DFT results

Crystal & Space group & Method & Result & observed \\
\hline
CsAg2As & R-3m & PBE & calculated bandgap 0.00 eV & - \\
ordered In0.5Al0.5Se & I4/mcm & r2SCAN+rVV10 & V/N 25.3 Å³ per atom & - \\
LuTeCl & Pmmn & r2SCAN+D4 & formation energy from the elements -1.99 eV atom⁻¹ & - \\
ScRu2Zn & Fm-3m & PBEsol & net magnetic moment μ 0.00 μB/atom & - \\
KMoON & P6_3mc & r2SCAN+rVV10 & net magnetic moment μ 0.00 μB/atom & - \\
ordered K0.5Na0.5HgF3 & R3 & r2SCAN+rVV10 & crystallographic density Dx 6.00 g/cm^3; cohesive energy of the solid 3.05 eV atom⁻¹ & - \\
PdBi & P63/mmc & phonons alone in PBEsol, at 300 K & 300 K mean free path of conduction electrons 9.5 nm & - \\
TlInO2 & R-3m & r2SCAN & net magnetic moment μ 0.00 μB/atom & - \\
AgInP2Se6 & R3 & rev-vdW-DF2 & net magnetic moment μ 0.00 μB/atom & - \\
calcium diantimonide & P2_1/m & r2SCAN+rVV10, for the best-conducting or the mean polarisation & lowest plasmon energy for the electric field along the most conductive direction or averaged over directions 14.25 eV & - \\
otavite (cadmium(II) carbonate) & R-3c & r2SCAN, of the electrons alone, at long wavelengths & refr. index 1.769; birefringence Δn 0.221 & refractive index = 1.605 (at 589 nm, along c, tabulated mineral optical data) \\
Li2MgO2 & P-3m1 & r2SCAN & V/N 8.4 Å³ per atom & - \\